First-principles data

PBEsol gives BaSr2Ti3O9 in P4/mmm (+3% biaxial strain in the (100) plane) a cell length c of 12.12 Å, a mass density of 5.282 g/cc, an avg. NN distance r$_{NN}$ of 2.130 Å, a shortest Ba–neighbor distance in the first coordination shell of 2.792 Å, a longest Ba bond length in the first coordination shell of 2.899 Å and a lattice strain perpendicular to the (100) planes of -1.715 %.

r2SCAN gives the Ag-Cu compound AgCu in P4/mmm, #123 (+1% uniaxial strain along [100]) a cell length c of 3.620 Å, a mass density of 9.845 g/cc, an avg. NN distance r$_{NN}$ of 2.696 Å, a shortest Cu–neighbor distance in the first coordination shell of 2.696 Å, a longest Cu bond length in the first coordination shell of 2.838 Å and a mean ε$_{trans}$ of -0.400 %. When unstrained AgCu (amorphous) is measured, the density is 9.75 g/cm³ (metallic glass).

r2SCAN predicts that ordered In$_{0.5}$Ga$_{0.5}$As in R-3m, #166 (-0.75% biaxial strain in the (11-20) plane) has a cell length c of 18.95 Å, a mass density of 6.686 g/cc, an avg. NN distance r$_{NN}$ of 2.693 Å, a shortest As–neighbor distance in the first coordination shell of 2.650 Å, a longest As bond length in the first coordination shell of 2.833 Å and a lattice strain perpendicular to the (11-20) planes of 0.793 %.

r2SCAN predicts that barium strontium magnesium silicide (BaSrMg$_{2}$Si$_{2}$) in P4mm, #99 (-3.6% uniaxial strain along [100]) has a cell length c of 7.849 Å, a mass density of 3.429 g/cc, an avg. NN distance r$_{NN}$ of 2.949 Å, a shortest Si–neighbor distance in the first coordination shell of 2.737 Å, a longest Si bond length in the first coordination shell of 2.839 Å and a mean ε$_{trans}$ of 0.846 %.

r2SCAN gives B$_{5}$GaP$_{6}$ in P3m1, #156 (+1.5% biaxial strain in the (10-10) plane) a cell length c of 16.82 Å, a mass density of 3.247 g/cc, an avg. NN distance r$_{NN}$ of 2.018 Å, a shortest B–neighbor distance in the first coordination shell of 1.988 Å, a longest B bond length in the first coordination shell of 2.022 Å and a lattice strain perpendicular to the (10-10) planes of -0.512 %.

r2SCAN gives the Pt-Pd-Zn compound Pt$_{5}$Pd$_{2}$Zn in I4/mmm, #139 (-2.4% biaxial strain in the (100) plane) a cell length c of 15.35 Å, a mass density of 17.69 g/cc, an avg. NN distance r$_{NN}$ of 2.678 Å, a shortest Pt–neighbor distance in the first coordination shell of 2.663 Å, a longest Pt bond length in the first coordination shell of 2.831 Å and a lattice strain perpendicular to the (100) planes of 3.221 %.

PBEsol predicts that Li2S in P63/mmc (remark: doubtful) has a cell length c of 7.053 Å.

r2SCAN+D3(BJ) predicts that C$_{10}$H$_{24}$Cu$_{2}$N$_{4}$O$_{8}$ in P-1, #2 (remark: not the ground state; doubtful: two programs disagree under rVV10) has a cell length c of 8.237 Å.

r2SCAN predicts that ordered PbS$_{0.2}$Te$_{0.8}$ in R-3m, #166 (+1.5% biaxial strain in the (11-20) plane) has a cell length c of 56.38 Å, a mass density of 7.775 g/cc, an avg. NN distance r$_{NN}$ of 3.191 Å, a shortest S–neighbor distance in the first coordination shell of 3.039 Å, a longest S bond length in the first coordination shell of 3.137 Å and a lattice strain perpendicular to the (11-20) planes of -1.076 %.

r2SCAN gives lead tin oxide (PbSnO$_{3}$) in R-3, #148 (remark: doubtful: two programs disagree under PBEsol) a cell length c of 20.05 Å and a ⟨d$_{NN}$⟩ (Pb site, 6-fold coordination) of 2.959 Å.

r2SCAN gives the Zr-Ti-Ir-Cu compound ZrTiIr$_{4}$Cu$_{2}$ in P4/mmm, #123 (+1% biaxial strain in the (100) plane) a cell length c of 14.80 Å, a mass density of 14.77 g/cc, an avg. NN distance r$_{NN}$ of 2.679 Å, a shortest Zr–neighbor distance in the first coordination shell of 2.742 Å, a longest Zr bond length in the first coordination shell of 2.805 Å and a lattice strain perpendicular to the (100) planes of -1.076 %.

HSE06 gives K2NiF4-type Ca$_{2}$GeO$_{4}$ in I4/mmm, #139 (+1.5% biaxial strain in the (100) plane) a cell length c of 11.90 Å, a mass density of 4.318 g/cc, an avg. NN distance r$_{NN}$ of 2.003 Å, a shortest Ca–neighbor distance in the first coordination shell of 2.312 Å, a longest Ca bond length in the first coordination shell of 2.653 Å and a lattice strain perpendicular to the (100) planes of -0.928 %. Experiment gives unstrained Ca2GeO4 (K2NiF4 type, I4/mmm) a = 3.7, c = 11.88 Å (298 K, X-ray powder diffraction) and a density of 4.42 g/cm³ (298 K, X-ray density, X-ray powder diffraction).

PBEsol predicts that Pt$_{3}$SSeTl$_{2}$ in R3m, #160 (remark: doubtful) has a cell length c of 14.40 Å.

r2SCAN gives niobium gallium silicide (Nb$_{2}$GaSi) in P6$_{3}$/mmc, #194 (remark: doubtful) a cell length c of 12.96 Å.

r2SCAN gives Mo4AuGeC2 in P-6m2 (-0.8% uniaxial strain along [11-20]) a cell length c of 12.91 Å, a mass density of 10.35 g/cc, an avg. NN distance r$_{NN}$ of 2.271 Å, a shortest Au–neighbor distance in the first coordination shell of 2.905 Å, a longest Au bond length in the first coordination shell of 3.126 Å and a mean ε$_{trans}$ of 0.260 %.

PBEsol gives Pu in I4/mmm a cell length c of 4.895 Å and a mass density of 20.63 g/cc. Experimentally, Pu (P21/m) has a density of 19.84 g/cm³ (293 K).

r2SCAN predicts that the La-Pd-Cu-Ga compound La$_{2}$Pd$_{3}$CuGa$_{4}$ in P-4m2, #115 (-1.6% uniaxial strain along [100]) has a cell length c of 10.10 Å, a mass density of 8.093 g/cc, an avg. NN distance r$_{NN}$ of 2.669 Å, a shortest Cu–neighbor distance in the first coordination shell of 2.495 Å, a longest Cu bond length in the first coordination shell of 2.518 Å and a mean ε$_{trans}$ of 0.565 %.

HSE06 gives cesium silver carbide (CsAgC$_{2}$) in P4$_{2}$/mmc, #131 (remark: doubtful: two programs disagree under PBEsol) a cell length c of 8.951 Å. Experiment gives CsAgC2 (P42/mmc) c = 8.528 Å.

PBEsol gives the Fe-Cu compound Fe$_{3}$Cu$_{4}$ in R3, #146 (+4.5% biaxial strain in the (10-10) plane) a cell length c of 6.449 Å, a mass density of 8.441 g/cc, an avg. NN distance r$_{NN}$ of 2.425 Å, a shortest Cu–neighbor distance in the first coordination shell of 2.445 Å, a longest Cu bond length in the first coordination shell of 2.652 Å and a lattice strain perpendicular to the (10-10) planes of -3.041 %.

r2SCAN predicts that the Ti-Mo compound TiMo$_{3}$ in R-3m, #166 (-3% biaxial strain in the (11-20) plane) has a cell length c of 2.707 Å, a mass density of 9.140 g/cc, an avg. NN distance r$_{NN}$ of 2.629 Å, a shortest Mo–neighbor distance in the first coordination shell of 2.629 Å, a longest Mo bond length in the first coordination shell of 2.746 Å and a lattice strain perpendicular to the (11-20) planes of 3.431 %.

r2SCAN predicts that platinum silicide (Pt$_{2}$Si$_{3}$) in P6$_{3}$/mmc, #194 (+3% biaxial strain in the (10-10) plane) has a cell length c of 12.38 Å, a mass density of 9.630 g/cc, an avg. NN distance r$_{NN}$ of 2.474 Å, a shortest Pt–neighbor distance in the first coordination shell of 2.433 Å, a longest Pt bond length in the first coordination shell of 2.793 Å and a lattice strain perpendicular to the (10-10) planes of -3.068 %. Experimentally, Pt2Si3 (P63/mmc) has a = 3.841, c = 11.924 Å (film, X-ray diffraction).

r2SCAN predicts that the Mn-Rh-Cu compound MnRh$_{5}$Cu$_{2}$ in I4/mmm, #139 (+1.6% biaxial strain in the (100) plane) has a cell length c of 14.89 Å, a mass density of 10.79 g/cc, an avg. NN distance r$_{NN}$ of 2.627 Å, a shortest Rh–neighbor distance in the first coordination shell of 2.618 Å, a longest Rh bond length in the first coordination shell of 2.703 Å and a lattice strain perpendicular to the (100) planes of -1.816 %.

r2SCAN predicts that the Ti-V-In compound Ti$_{4}$VIn$_{3}$ in I4/mmm, #139 (+2% uniaxial strain along [100]) has a cell length c of 13.32 Å, a mass density of 6.775 g/cc, an avg. NN distance r$_{NN}$ of 2.804 Å, a shortest Ti–neighbor distance in the first coordination shell of 2.784 Å, a longest Ti bond length in the first coordination shell of 3.286 Å and a mean ε$_{trans}$ of -0.699 %.

HSE06 predicts that lead cadmium sulfide (Pb$_{3}$Cd$_{2}$S$_{5}$) in I4/mmm, #139 (+0.75% biaxial strain in the (100) plane) has a cell length c of 28.54 Å, a mass density of 6.825 g/cc, an avg. NN distance r$_{NN}$ of 2.721 Å, a shortest Cd–neighbor distance in the first coordination shell of 2.584 Å, a longest Cd bond length in the first coordination shell of 2.931 Å and a lattice strain perpendicular to the (100) planes of -0.614 %.

r2SCAN+D3(BJ) gives Ge$_{3}$S$_{4}$Te$_{2}$ in P3m1, #156 (+0.5% biaxial strain in the (0001) plane) (remark: doubtful) a cell length c of 19.27 Å.

PBEsol predicts that Fe2Co2Ni in R3m (-1.2% biaxial strain in the (0001) plane) (remark: doubtful) has a cell length c of 30.70 Å.

PBEsol gives the Mn-Cu-Zn compound MnCu$_{3}$Zn$_{4}$ in P4/mmm, #123 (+0.75% biaxial strain in the (100) plane) a cell length c of 13.75 Å, a mass density of 8.407 g/cc, an avg. NN distance r$_{NN}$ of 2.564 Å, a shortest Zn–neighbor distance in the first coordination shell of 2.558 Å, a longest Zn bond length in the first coordination shell of 2.719 Å and a lattice strain perpendicular to the (100) planes of -0.753 %.

r2SCAN predicts that thallium platinum bismuth oxide (TlPtBiO$_{6}$) in P312, #149 (+1.6% biaxial strain in the (10-10) plane) has a cell length c of 4.738 Å, a mass density of 9.637 g/cc, an avg. NN distance r$_{NN}$ of 2.053 Å, a shortest Bi–neighbor distance in the first coordination shell of 2.133 Å, a longest Bi bond length in the first coordination shell of 2.149 Å and a lattice strain perpendicular to the (10-10) planes of -1.345 %.

r2SCAN+D3(BJ) gives 2H-NbS$_{2}$ in P6$_{3}$/mmc, #194 (-1% uniaxial strain along [11-20]) a cell length c of 11.95 Å, a mass density of 4.573 g/cc, an avg. NN distance r$_{NN}$ of 2.465 Å, a shortest S–neighbor distance in the first coordination shell of 2.465 Å, a longest S bond length in the first coordination shell of 2.472 Å and a mean ε$_{trans}$ of 0.244 %. In the lab, unstrained NbS2 (P63/mmc) shows a = 3.32, c = 11.97 Å (powder X-ray diffraction). In the lab, unstrained NbS2 (hexagonal, P63/mmc) shows a density of 4.41 g/cm³.

r2SCAN gives the Y-Ru-In compound Y$_{3}$Ru$_{2}$In in P4/mmm, #123 (+2% uniaxial strain along [100]) a cell length c of 10.86 Å, a mass density of 7.314 g/cc, an avg. NN distance r$_{NN}$ of 2.996 Å, a shortest Y–neighbor distance in the first coordination shell of 2.922 Å, a longest Y bond length in the first coordination shell of 3.535 Å and a mean ε$_{trans}$ of -0.639 %.

HSE06 gives Cs$_{2}$O$_{8}$SrTe$_{2}$ in R-3m, #166 (remark: doubtful: two programs disagree under PBEsol) a cell length c of 23.25 Å and a ⟨d$_{NN}$⟩ (Te site, 4-fold coordination) of 1.812 Å.

r2SCAN+D3(BJ) predicts that copper aluminum selenide (CuAl$_{2}$Se$_{4}$) in R-3m, #166 (remark: doubtful: two programs disagree under rev-vdW-DF2) has a cell length c of 38.48 Å.